DFT results

Compound, Space group, Functional, E_form [eV per atom], experiment
BNi3Pd3Si2, #189, DFT (r2SCAN), -0.4, -
Ti4MoB2As, I4/mcm, DFT (r2SCAN), -0.9, -
Ge2SeS, P21/m, DFT (r2SCAN), -0.2, -
Cs2GaH6Na, #225, DFT (PBEsol), -0.2, -
dilithium sulfate, #63, DFT (PBE), -1.8, "Li2SO4 (β, P21/c): formation enthalpy -343.33 kcal/mol"
CGa2NTa6, #225, DFT (r2SCAN), -0.2, -
Eu3PPt3Si2, #189, r²SCAN+rVV10, -1.1, -
As6Ti5, #36, DFT (r2SCAN), -0.9, -
Co8N, P4/mmm, DFT (r2SCAN), 0.1, -
Zn(OH)2·H2O, P21, r²SCAN+rVV10, -1.2, -
Ag2Ni2O5Ti, #6, r²SCAN+U, -1.5, -
Al2Ge2Mg, #164, DFT (PBE), -0.1, -
lithium nickel dioxide, #12, r²SCAN+U+rVV10, -1.4, "LiNiO2 (R-3m): formation enthalpy -593.2 kJ/mol (powder, 298 K, high-temperature oxide melt drop solution calorimetry)"
Ce3PSi5, #189, DFT (PBE), -0.7, -
BiFe2O5Rb, #36, r²SCAN+rVV10, -1.6, -
Na2Au8Zn9, R-3m, DFT (r2SCAN), -0.2, -